{"compound": "La2TiBiO6", "space_group": "P4/mmm, tetragonal", "method": "PBE", "V/N [Å3/atom]": 15.1}
{"compound": "iridium ditelluride", "space_group": "P-3m1, trigonal", "method": "rev-vdW-DF2", "V/N [Å3/atom]": 25.4, "experiment": "IrTe2 (C2): volume = 23.77 Å³/atom (100 K, diffraction)"}
{"compound": "hexagonal caesium magnesium chloride", "space_group": "P63/mmc, hexagonal", "method": "PET-OMAD-S (machine-learned potential)", "V/N [Å3/atom]": 27.6}
{"compound": "Co3NiSi4", "space_group": "R3", "system": "at 6 GPa", "method": "LDA", "V/N [Å3/atom]": 10.2}
{"compound": "trilithium antimonide", "space_group": "Fm-3m, cubic", "method": "optB88-vdW", "V/N [Å3/atom]": 17.5, "experiment": "volume = 17.75 Å³/atom (diffraction)"}
{"compound": "PbGeO2", "space_group": "Cmc21", "method": "MACE-MPA-0 (machine-learned potential)", "V/N [Å3/atom]": 17.6}
{"compound": "GeSi11", "space_group": "Cm", "system": "+1.2% biaxial strain in the (001) plane", "method": "PBE", "V/N [Å3/atom]": 21.1}
{"compound": "spinel cadmium aluminum sulfide", "space_group": "Fd-3m, cubic", "method": "revPBE+D3(BJ)", "V/N [Å3/atom]": 19.1, "experiment": "CdAl2S4 (I-4): volume = 22.82 Å³/atom (diffraction)"}